Computed values

* ordered Si₀.₅Sn₀.₅ (Amm2): DFT-LDA volume 25.8 Å³/atom
* NbNi₂Al₃ (P4/mmm): MS2 formation energy -0.56 eV/atom
* Ag₂CdSe₄ (I4₁/a): GGA-PBEsol (remark: without LO-TO splitting) highest zone-center phonon 243 cm-1
* two-layer pseudowollastonite (CaSiO3) (C2/c): MACE-MPA-0 (machine-learned potential) volume 13.8 Å³/atom [measured: volume 13.27 Å³/atom (diffraction)]
* Ga₂AlN₂P (Imm2), +1% biaxial strain parallel to (100): r²SCAN lowest optical phonon at the zone centre (negative if imaginary) 156.8 cm⁻¹
* PbSnS₂ (Cm): r2SCAN+rVV10 highest zone-centre vibration of the computed cell 246.2 cm⁻¹
* Li₂In₂SeS₃ (C2): PET-OMat-S (machine-learned potential) formation energy -0.94 eV/atom
* LaZnAl (Imm2), -1% biaxial strain parallel to (001): r²SCAN lowest optical phonon at the zone centre (negative if imaginary) 67.13 cm⁻¹
* LiSrAs (P6₃/mmc): r²SCAN hole mass (harmonic mean over directions) 0.285 m_e
* La₃Zn₂Sn₂ (Immm): r²SCAN lattice constant a 4.474 Å, lattice constant b 4.632 Å, lattice constant c 19.38 Å, density 6.491 g/cm³, mean distance to the nearest neighbour 2.888 Å, mean distance from Zn to its 3 nearest neighbours 2.607 Å
* ZrVAg (P4/nmm): GGA-PBEsol volume 17.2 Å³/atom
* MoCu2 (P4/mmm): HSE density of states within about 0.2 eV of the Fermi level 0.620 states/eV per atom
* MgYAuCu (F-43m): LAK volume 20.2 Å³/atom
* Ge₃Si₂C (P3m1), +1% (101̄0) biaxial strain, out-of-plane dimension fixed: GFN1-xTB (tight binding) density of states within about 0.2 eV of the Fermi level 0.136 states/eV per atom, energy relative to the unstrained cell 2.311 meV/atom, mean in-plane stress, positive in tension 1.868 GPa
* BaAgZn₂Ga (Imm2): PET-OMAD-S (machine-learned potential) (remark: without LO-TO splitting) highest zone-center phonon 175 cm-1
* Cd₄HgSe₂Te₃ (Imm2): r²SCAN electron effective mass 0.06 m_e
* Rb2TiF4Cl2 (C2/m): DFT-LDA computed smallest direct gap 3.334 eV
* Ga₃AlAs₃Sb (R3m): HSE volume 24.4 Å³/atom
* IrCu₂ (Immm): HSE computed band gap 0.00 eV
* K₂NaNbO₄ (I4̄): HISS+SOC computed smallest direct gap 6.286 eV
* MgZn₂Hg₃Se₄Te₂ (Cm): r²SCAN electron effective mass 0.08 m_e
* ZrNi2Si2 (I4/mmm), +2.4% biaxial strain in the (001) plane, other dimensions held: HSE density of states within about 0.2 eV of the Fermi level 0.354 states/eV per atom, energy relative to the unstrained cell 17.43 meV/atom, mean in-plane stress, positive in tension 8.165 GPa
* Ba6HfO8 (Fm-3m): r²SCAN volume 20.8 Å³/atom
* dimercury diiodide (HgI) (I4/mmm): rev-vdW-DF2 lowest optical phonon at the zone centre (negative if imaginary) 26.37 cm⁻¹
* Sc₆Sb₂PS₃ (C2/m), at the lattice parameters of Sc₆As₂PS₃: GGA-PBEsol density of states within about 0.4 eV of the Fermi level 0.392 states/eV per atom
* Pb₂SnS₂Se (I4/mmm): r²SCAN formation energy -0.58 eV/atom
* Mg₃RhCu₂ (P4/mmm): GGA-PBEsol volume 14.9 Å³/atom
* Li₂LaO₆I (R3̄), P = 8 GPa: r²SCAN volume 11.7 Å³/atom
* Li₂Ba₂ZrSeS₄ (C2/m): r²SCAN formation energy -2.00 eV/atom
* FrLiHgSe₂ (I4̄m2): GGA-PBEsol (remark: doubtful) static dielectric constant 14.1
* CdCuOS (P4/nmm), -1.5% biaxial strain parallel to (100): r²SCAN lattice constant c 8.823 Å, density 5.854 g/cm³, mean distance to the nearest neighbour 2.294 Å, shortest distance from Cu to its first shell of neighbours 1.918 Å, longest distance from Cu to its first shell of neighbours 1.944 Å, strain normal to the (100) plane 1.005 %
* ordered MoS₀.₅Te₁.₅ (P3̄m1), -3% biaxial strain parallel to (0001): r2SCAN+rVV10 (remark: without LO-TO splitting) highest zone-center phonon 415 cm-1